Calculated properties

| Crystal | Space group | Case | Theory | Remark | Result | observed |
|---|---|---|---|---|---|---|
| Sb2Se2Te | #166 | +2% biaxial strain in the (0001) plane | LDA | - | V/N 27 Å³/atom | unstrained Sb2Se2Te (R3m): volume = 28.79 Å³/atom (diffraction) |
| Co3Zn2O8 | #186 | +1% biaxial strain in the (0001) plane | r²SCAN | - | magnetic moment 0.2 μB/atom | - |
| InCu3O2 | #166 | +1.2% biaxial strain in the (0001) plane | CHGNet 0.3.0 (machine-learned potential) | - | strain energy 0.808 meV per atom; average of the two in-plane principal stresses (tension taken as positive) 0.733 GPa | - |
| CaSrTi2O6 | Fm-3m | - | MACE-MPA-0 (machine-learned potential) | - | formation energy -3.3 eV atom⁻¹ | - |
| Sc2AlN3 | P-3m1 | +1% uniaxial strain along [1-100] | MACE-MPA-0 (machine-learned potential) | without LO-TO splitting | top zone-centre optical mode 680 cm⁻¹ | - |
| CsTlCl3 | Fm-3m | +1% uniaxial strain along [110] | GGA-PBEsol | - | strain energy 0.063 meV per atom; axial stress under uniaxial loading (tensile positive) 0.083 GPa | - |
| Ga3AlO6 | #8 | - | GGA-PBEsol | - | calculated Eg^dir 2.681 eV | Al0.5Ga1.5O3 (alloy, monoclinic beta, C2/m): band gap = 5.15 eV (film, XPS energy loss onset) |
| Ge3Bi2Te6 | #160 | +1% biaxial strain in the (0001) plane | r2SCAN+rVV10 | - | out-of-plane strain ε⊥ for the (0001) orientation -1.148 % | - |
| Hf2ZrNbO8 | Amm2 | -0.75% uniaxial strain along [100] | GGA-PBEsol | - | length of lattice vector a 3.533 Å; unit-cell edge length b 7.157 Å; length of lattice vector c 10.21 Å; theoretical density 8.604 g/cm³; ⟨dNN⟩ 2.055 Å; min. Zr–1NN distance 2.070 Å | - |
| TiTaRe2 | #47 | - | PET-OMAD-S (machine-learned potential) | - | bulk modulus K 248 GPa | - |
| Sr2SnS4 | #40 | -1.2% biaxial strain in the (010) plane | GGA-PBEsol | - | longest S bond length in the first coordination shell 2.431 Å; out-of-plane strain ε⊥ for the (010) orientation 1.030 % | - |
| GaAl3O6 | #8 | +1.5% biaxial strain in the (001) plane | GGA-PBEsol | - | strain energy 4.843 meV per atom; average of the two in-plane principal stresses (tension taken as positive) 5.594 GPa | - |
| Cd2SeTe | #156 | - | GGA-PBE | - | theoretical density 5.413 g/cm³; ⟨dNN⟩ 2.735 Å; length of lattice vector a 4.536 Å; length of lattice vector c 7.427 Å; average Cd-site bond length (4 nearest neighbors) 2.782 Å | - |
| VRuO4 | #65 | +2% biaxial strain in the (001) plane | GGA-PBE | - | length of lattice vector a 6.711 Å; unit-cell edge length b 6.807 Å; length of lattice vector c 2.749 Å; theoretical density 5.712 g/cm³; ⟨dNN⟩ 1.939 Å; min. V–1NN distance 1.915 Å | - |
| Au3Pd | #59 | on the lattice of Au3In | GGA-PBE | - | average DOS within approximately ±0.2 eV of the Fermi level 0.331 states/eV per atom | - |
| Ag2Cu7Sn2Bi | #156 | - | SevenNet-l3i5 (machine-learned potential) | doubtful: it relaxed to a cell whose proportions differ from the given one's by over 8% | lowest optical-branch frequency at the BZ center (negative for an imaginary mode) 14.33 cm⁻¹ | - |
| YSi2NbO8 | #82 | +0.75% biaxial strain in the (100) plane | GGA-PBEsol | - | V/N 10 Å³/atom | - |
| HfNi3B4 | #176 | - | GGA-PBE | - | formation energy -0.4 eV atom⁻¹ | - |
| Pd2GeSi | #26 | +5.4% shear strain between [001] and [100] | rSCAN | - | average DOS within approximately ±0.2 eV of the Fermi level 0.273 states/eV per atom | - |
| α-quartz SiO2 | #154 | +2.4% biaxial strain in the (0001) plane | r2SCAN+D4 | doubtful | directionally averaged hole effective mass (harmonic mean) 3.191 m_e | - |
| Sr2MgReO6 | Fm-3m | - | LDA | - | average DOS within approximately ±0.2 eV of the Fermi level 0.418 states/eV per atom; largest local spin magnetic moment μ_spin 0.000 μ_B | - |
| W3MoSe4Te4 | #8 | - | PBE+D3(BJ) | - | directionally averaged hole effective mass (harmonic mean) 1.272 m_e | - |
| Al2Mo | #225 | on the lattice of Al2Cu | PET-OMat-S (machine-learned potential) | without LO-TO splitting | top zone-centre optical mode 349 cm⁻¹ | - |
| SnPtSe4 | - | sheet | optB88-vdW | - | conduction band minimum below the vacuum level 4.8 eV | - |
| Ca2SbNbO6 | #123 | - | GGA-PBE | - | average DOS within approximately ±0.2 eV of the Fermi level 0.284 states/eV per atom | - |
| Ta2Re2SeTe7 | #156 | at 3 GPa | r2SCAN+rVV10 | - | V/N 24 Å³/atom | - |
| CoTa2 | #225 | - | GGA-PBE | - | average DOS within approximately ±0.2 eV of the Fermi level 1.096 states/eV per atom; average vF 3.420 10⁵ m/s; spin polarisation near the Fermi level 16.81 %; largest local spin magnetic moment μ_spin 0.568 μ_B | - |
| CsCl-type CsBr | Pm-3m | - | GGA-PBE | - | theoretical density 4.167 g/cm³; ⟨dNN⟩ 3.805 Å; length of lattice vector a 4.393 Å; average Cs-site bond length (8 nearest neighbors) 3.805 Å | density = 4.44 g/cm³ (Tl-activated scintillator), a = 4.29 Å (CsCl type) |
| Ta5Al2C3 | R-3m | - | r²SCAN | - | V/N 14 Å³/atom | - |
| Sn2SSe | #123 | +1.6% uniaxial strain along [100], other dimensions held | GGA-PBE | - | lowest optical-branch frequency at the BZ center (negative for an imaginary mode) -102.4 cm⁻¹ | - |
| Ge | Ia-3 | at 1 GPa | GGA-PBEsol | - | V/N 21 Å³/atom | Ge (Fd-3m) at ambient pressure: volume = 22.63 Å³/atom (diffraction) |
| chalcopyrite BeSnP2 | - | - | MACE-MPA-0 (machine-learned potential) | - | formation energy -0.2 eV atom⁻¹ | - |